Computed values

Formula  Symmetry  System  Functional  Remark  Result  measured
Ag6Co2Ti3Zr5  I4mm, tetragonal  -  DFT (PBEsol)  -  net magnetic moment 0.1 μB per atom  -
ZnCdSe2  C2, monoclinic  neutral V_Zn center (site 1 of 3), supercell of 36 atoms  AM05  doubtful: the moment doesn't fit the electron count, so bands are partly filled on this k-mesh  net spin moment of the cell 0.924 μB; largest spin moment on one atom 0.204 μB  -
Co5Rh2Ir  I4/mmm, tetragonal  -  DFT (PBEsol)  -  density of states within about 0.4 eV of the Fermi level 1.430 states/eV per atom; spin polarisation near the Fermi level -19.90 %; largest spin moment on one atom 1.816 μB  -
Ga6AlInSb8  Pm, monoclinic  intermediate defect pair  r2SCAN meta-GGA  -  interaction energy of the pair (negative for attraction) 0.007 eV  -
Cu2Sn  P4/nmm  Ga substituting for Sn, 1 in 8  DFT (PBEsol)  -  density of states within about 0.4 eV of the Fermi level 0.317 states/eV per atom  -
Ca2Au3Sn2  C2/m  -  DFT (PBEsol)  -  density of states within about 0.4 eV of the Fermi level 0.323 states/eV per atom  -
Cu4Sc2Y2O4TeSe3  I4mm, tetragonal  -  SevenNet-0 (machine-learned potential)  -  shear modulus (Hill average) 18.50 GPa; Young's modulus (Hill average) 51.39 GPa; highest zone-centre vibration of the computed cell 535.6 cm⁻¹; energy of mixing from YScCu2O2Se2 and YScCu2O2Te2 in the P4mm structure 5.059 meV/atom; Poisson's ratio (Hill average) 0.389  -
BaHBr2  P2/m, monoclinic  -  optPBE-vdW  -  shear modulus (Hill average) 9.15 GPa; Young's modulus (Hill average) 24.57 GPa; Poisson's ratio (Hill average) 0.342; longitudinal speed of sound in a polycrystal 3.018 km/s; transverse speed of sound in a polycrystal 1.479 km/s; elastic Debye temperature 159.9 K  -
(110) AlYSi surface  I41md, tetragonal  5.7 Å thick film  r2SCAN+SOC  -  density of states within about 0.2 eV of the Fermi level 0.468 states/eV per atom  -
TiW2HfO8  Cmm2, orthorhombic  H_O center (site 1 of 4), dopant: H, 12.5%  r2SCAN meta-GGA  -  density of states within about 0.4 eV of the Fermi level 0.367 states/eV per atom  -
(001) SnCaF6 surface  Fm-3m, cubic  12.7 Å thick film  r2SCAN meta-GGA  -  surface energy 0.4 J/m²  -
YInAl2N4  I-4  neutral N vacancy, 40-atom cell  HSE06 hybrid DFT  -  calculated widest gap near the Fermi level 1.291 eV; calculated gap between filled and empty levels 0.815 eV; net spin moment of the cell 1 μB; largest spin moment on one atom 0.056 μB  -
beta-PtO2  -  -  r2SCAN meta-GGA  -  lattice constant a 4.512 Å; lattice constant b 4.547 Å; lattice constant c 3.157 Å  a = 4.484, b = 4.539, c = 3.136 Å (experimental value quoted from Range et al. 1987, on the paper's own axes)
CdRaSbF  P4/nmm, tetragonal  neutral Sb_Cd center, 32 atoms per supercell, pure elements as reference  DFT (PBEsol)  doubtful  formation energy 1.5 eV  -
Cu2GeTe3  Fdd2, orthorhombic  neutral V_Cu center (site 2 of 3), supercell of 24 atoms  HSE06 hybrid DFT  -  density of states within about 0.4 eV of the Fermi level 0.249 states/eV per atom  -
(001) MnSi2 surface  I4/mmm, tetragonal  11.0 Å thick film  SevenNet-0 (machine-learned potential)  -  surface energy 1.4 J/m²  -
GaIn2PAs2  Pm, monoclinic  neutral In_Ga center (next to 3 As and 1 P), 24 atoms per supercell, pure elements as reference  vdW-DF3-opt2  doubtful: it includes the strain energy of another functional's geometry  formation energy 0.2 eV  -
Nb2ZrP  Cmcm, orthorhombic  Hf_Nb center, 1/12 substitution  r2SCAN+SOC  -  density of states within about 0.4 eV of the Fermi level 0.521 states/eV per atom  -
Lu4NO3  Pm-3m  -  WC  -  density of states within about 0.4 eV of the Fermi level 0.311 states/eV per atom  -
AlSr2O3H  I4mm, tetragonal  Cd_Al center, 1/9 substitution  TASK  -  calculated widest gap near the Fermi level 5.594 eV; calculated gap between filled and empty levels 0.000 eV  -
Bi2Sc6SbSe3  C2/m, monoclinic  -  r2SCAN+D3(BJ)+SOC  -  density of states within about 0.4 eV of the Fermi level 0.488 states/eV per atom; energy of mixing from Sc2BiSe and Sc2SbSe in the R-3m structure 0.741 meV/atom  -
(101) InTe surface  I4/mcm, tetragonal  8.1 Å thick film  MS2  -  calculated band gap 0.2 eV  bulk InTe (I4/mcm): band gap 0.22 eV (polycrystal, optical absorption)
Ag3Cu2  R-3m  -  r2SCAN meta-GGA  -  density of states within about 0.2 eV of the Fermi level 0.266 states/eV per atom  -
Ta2Ir5RuSi4  I4/mmm  -  DFT (PBEsol)  -  formation energy -0.6 eV per atom  -